We ran MEAM (force field) on CoNi5 (P-62m) and found that its K0 is 193 GPa. When GaSe (F-43m) is calculated with r2SCAN-L, the mean atomic volume is 28.7 A^3/atom. Experiment gives GaSe (P63/mmc) a volume of 24.24 Å³/atom (diffraction).